Calculated properties

Formula	Space group	System	expt.	Method	Remark	Result
RbZnInBr6	P312	-	-	PBEsol	-	stiffness matrix element C13 10.23 GPa; stiffness matrix element C33 15.06 GPa; stiffness matrix element C44 5.61 GPa; Poisson's ratio from the Hill-averaged bulk and shear moduli 0.323; longitudinal wave velocity of the polycrystalline aggregate 2.422 km s⁻¹; isotropic aggregate VS 1.240 km s⁻¹
AlB2-type ZrB2	P6/mmm	-2.4% uniaxial strain along [1-100]	unstrained ZrB2 (P6/mmm): volume = 10.18 Å³/atom (diffraction)	r2SCAN	-	V/N 10.1 A^3/atom
triclinic cesium cadmium zirconium sulfide (Cs2Cd3Zr2S8)	P-1, no. 2	-	-	MACE-MPA-0+D3(BJ) (machine-learned potential)	-	Hill-averaged shear modulus GH 8.45 GPa; VRH-averaged elastic modulus E 22.00 GPa; Poisson's ratio from the Hill-averaged bulk and shear moduli 0.301; longitudinal wave velocity of the polycrystalline aggregate 2.747 km s⁻¹; isotropic aggregate VS 1.465 km s⁻¹; Debye temperature (elastic) 158.1 K
Rh7Ga	Fm-3m	-	-	GFN1-xTB (tight binding)	-	V/N 13.6 A^3/atom
monoclinic CoAsS4	C2/m, no. 12	-	-	r²SCAN+rVV10	-	lattice parameter along the a axis 11.42 Å; lattice constant b 3.347 Å; unit-cell parameter c 5.781 Å; ρ 4.000 g cm⁻³; average distance from each atom to its closest neighbor 2.268 Å; interaxial angle β in the conventional cell 100.1 degrees
monoclinic GaBi3SeTe5	Pm, no. 6	-	-	rev-vdW-DF2	-	ΔHf -0.28 eV atom⁻¹
orthorhombic intermetallic TaMo5	Cmmm, no. 65	-	-	optB86b-vdW	-	DOS near EF (about ±0.2 eV) 0.529 states/eV per atom
tetragonal intermetallic Mg2ZnNi	P4/mmm, no. 123	-	-	HSE06	doubtful: it includes the strain energy of another functional's geometry	ΔHf -0.09 eV atom⁻¹
AgMnO2	C2/m	+2% biaxial strain in the (100) plane	unstrained AgMnO2 (C2/m): band gap = 1.43 eV (powder, indirect optical transition)	PBEsol	not the ground state	calculated Eg 0.00 eV
orthorhombic IrSiGe	Pmn21, no. 31	-	-	HSE12	-	compression modulus 174 GPa
orthorhombic intermetallic Ru2RhNiAl4	Pmm2, no. 25	-2% uniaxial strain along [100]	-	r2SCAN	-	electron-phonon coupling constant λ 0.099; electron MFP at 300 K 37.29 nm
trigonal barium vanadium palladium oxide (BaV2PdO8)	P-3, no. 147	-	-	vdW-DF2	-	V/N 15.3 A^3/atom